* melilite-type CoCa₂Si₂O₇: r²SCAN+U mean atomic volume 12.8 Å³ per atom; vs experiment: volume 12.80 Å³/atom (diffraction)
* spinel cadmium indium sulfide: r²SCAN, on the structure from HSE06 ion-clamped dielectric constant from the r2SCAN meta-GGA 6.35; vs experiment: electronic permittivity 6.5
* Be3HCl5 [Cc]: HSE theoretical band gap Eg 6.80 eV
* NbCsTe₃ [P6₃mc, no. 186]: GGA-PBE magnetization M 0.00 Bohr magnetons per atom
* Be₃Na₂KSb₃ [P6̄m2, no. 187]: HSEsol ΔEf -0.28 eV/atom
* Al₂CuNi [Fm3̄m, no. 225]: GGA-PBE magnetization M 0.00 Bohr magnetons per atom
* Pd4Sn7Bi [C2/c]: r²SCAN ΔEf -0.29 eV/atom
* SrEu(CO3)2 [P3m1]: r²SCAN+rVV10 mean atomic volume 12.6 Å³ per atom
* Hf3Mo2Si3 [P63/mcm]: r²SCAN mean atomic volume 16.5 Å³ per atom
* Ni₂Ca₁₂Sb₃ [I4/mmm, no. 139]: r²SCAN crystal density 3.12 g cm⁻³, formation energy with respect to competing phases 74 meV atom⁻¹, cohesive energy 2.98 eV/atom, DOS at EF 0.46 per eV per atom
* Lu₂AsO₂ [Ibam, no. 72]: r²SCAN mean atomic volume 17.6 Å³ per atom
* NiAs-type manganese selenide: GGA-PBE site magnetic moment (max.) 4.04 Bohr magnetons, saturation magnetization 0.00 T, ferromagnetic stabilization energy relative to the lowest competing magnetic order -232 meV per magnetic atom
* Mn₂Tb₂O₇ [Fd3̄m, no. 227]: r²SCAN+U crystal density 7.29 g cm⁻³, formation energy with respect to competing phases -39 meV atom⁻¹
* Pt₃Rb₂Te₄ [Fddd, no. 70]: r²SCANh r²SCANh bandgap Eg 1.54 eV
* LaBaAgTe₃ [Cmcm, no. 63]: GGA-PBE crystal density 6.05 g cm⁻³, formation energy with respect to competing phases -40 meV atom⁻¹, cohesive energy 4.00 eV/atom
* Mn2Rh4PtAlB2 [P2/m]: r²SCAN magnetization M 0.00 Bohr magnetons per atom